Computed values

Formula	Symmetry	Case	Theory	Remark	Result	observed
CoPt	Pmma	at 20 GPa	DFT-PBEsol	-	Poisson's ratio (Hill average) 0.347; longitudinal speed of sound in a polycrystal 5.381 km/s; transverse speed of sound in a polycrystal 2.604 km/s; elastic Debye temperature 379.3 K	-
MgO	Fm-3m	-	DFT-r2SCAN	-	Poisson's ratio (Hill average) 0.186; longitudinal speed of sound in a polycrystal 9.851 km/s; transverse speed of sound in a polycrystal 6.116 km/s; elastic Debye temperature 957.0 K	Poisson's ratio 0.18 (rock salt, 293 K), longitudinal speed of sound 9.699 km/s (rock salt, 298 K, Hill average from single-crystal constants, ultrasonic pulse), transverse speed of sound 6.041 km/s (periclase, 298 K, isotropic average from single crystal, ultrasonic interferometry), Debye temperature 946 K (limit as T approaches 0 K)
IrO2	Pa-3	-	DFT-HSE06	-	Poisson's ratio (Hill average) 0.313; longitudinal speed of sound in a polycrystal 6.451 km/s; transverse speed of sound in a polycrystal 3.366 km/s; elastic Debye temperature 529.2 K	-
BaTlO3	Pm-3m	-	DFT-r2SCAN	-	Poisson's ratio (Hill average) 0.288; longitudinal speed of sound in a polycrystal 4.748 km/s; transverse speed of sound in a polycrystal 2.591 km/s; elastic Debye temperature 342.7 K	-
FePd2Ga	P4/mmm	-	DFT (LDA)	-	Poisson's ratio (Hill average) 0.357; longitudinal speed of sound in a polycrystal 5.181 km/s; transverse speed of sound in a polycrystal 2.441 km/s; elastic Debye temperature 345.0 K	-
BaNbO3	Pm-3m	at 12 GPa	DFT-PBEsol	-	Poisson's ratio (Hill average) 0.292; longitudinal speed of sound in a polycrystal 7.373 km/s; transverse speed of sound in a polycrystal 3.995 km/s; elastic Debye temperature 568.0 K	-
Hf3Al	Pm-3n	on the lattice of Nb3Al	DFT-PBEsol	-	Poisson's ratio (Hill average) 0.321; longitudinal speed of sound in a polycrystal 4.672 km/s; transverse speed of sound in a polycrystal 2.398 km/s; elastic Debye temperature 310.9 K	-
Rb3CoH6	Fm-3m	-	DFT-r2SCAN	-	Poisson's ratio (Hill average) 0.242; longitudinal speed of sound in a polycrystal 3.716 km/s; transverse speed of sound in a polycrystal 2.169 km/s; elastic Debye temperature 288.2 K	-
cubic BaZrO3	Pm-3m	-	PBEsol+U	-	Poisson's ratio (Hill average) 0.250; longitudinal speed of sound in a polycrystal 6.837 km/s; transverse speed of sound in a polycrystal 3.949 km/s; elastic Debye temperature 533.9 K	Poisson's ratio 0.31, Debye temperature 544 K (from elastic constants, ultrasonic pulse echo)
Rb2TaBr6	Fm-3m	on the lattice of Cs2TaBr6	DFT-PBEsol	-	Poisson's ratio (Hill average) 0.248; longitudinal speed of sound in a polycrystal 1.842 km/s; transverse speed of sound in a polycrystal 1.066 km/s; elastic Debye temperature 109.3 K	-
Li2BeSn	F-43m	-	DFT-PBEsol	-	Poisson's ratio (Hill average) 0.168; longitudinal speed of sound in a polycrystal 5.328 km/s; transverse speed of sound in a polycrystal 3.367 km/s; elastic Debye temperature 451.1 K	-
CO	Fm-3m	-	rev-vdW-DF2	doubtful	Poisson's ratio (Hill average) 0.226	-